Calculated properties

hybrid DFT (HSE06) gives BeS2Zn (P-4m2) a theoretical largest energy gap near the Fermi level of 4.111 eV and a theoretical E_gap (HOMO-LUMO) of 4.111 eV.
hybrid DFT (HSE06) gives Zr substituting for Hf (next to 6 S) in a sheet of Hf2SnS5Se (1 in 6) a theoretical largest energy gap near the Fermi level of 1.593 eV and a theoretical E_gap (HOMO-LUMO) of 1.593 eV.
DSH gives the neutral germanium vacancy in phenacite-type GeO4Zn2 (42-site supercell) a theoretical largest energy gap near the Fermi level of 3.894 eV, a theoretical E_gap (HOMO-LUMO) of 3.894 eV, a cell spin magnetic moment of 2 μB and a largest local spin magnetic moment μ_spin of 0.879 μB. Measurements on undoped GeO4Zn2 (R-3) find a band gap of 4.68 eV.
DFT (r2SCAN) gives tin at the bismuth position in Bi2MoO6 (P42/mnm) (25% Sn doping) (remark: doubtful: the moment doesn't fit the electron count, so bands are partly filled on this k-mesh) a theoretical largest energy gap near the Fermi level of 0.536 eV and a theoretical E_gap (HOMO-LUMO) of 0.000 eV. In experiments on undoped Bi2MoO6 (orthorhombic gamma (Aurivillius), Pca21), the band gap is 2.64 eV (powder, UV-visible diffuse reflectance).
DFT-PBEsol gives gadolinium at the yttrium position (site 2 of 3) in B-type O3Y2 (substitution level 1/18) a theoretical largest energy gap near the Fermi level of 3.772 eV and a theoretical E_gap (HOMO-LUMO) of 3.772 eV. Experimentally, undoped O3Y2 (bixbyite, Ia-3) has a band gap of 5.5 eV.
hybrid DFT (HSE06) predicts that CdCsKSn (Amm2) has a theoretical largest energy gap near the Fermi level of 0.465 eV and a theoretical E_gap (HOMO-LUMO) of 0.465 eV.
optB88-vdW predicts that iodine at the tellurium position in Mo2S7TeW2 (Pm) (substitution level 1/4) has a theoretical largest energy gap near the Fermi level of 0.661 eV and a theoretical E_gap (HOMO-LUMO) of 0.000 eV.
hybrid DFT (HSE06) predicts that magnesium at the copper position in BiCuSe2 (Pnma) (25% Mg doping) has a theoretical largest energy gap near the Fermi level of 0.657 eV and a theoretical E_gap (HOMO-LUMO) of 0.000 eV.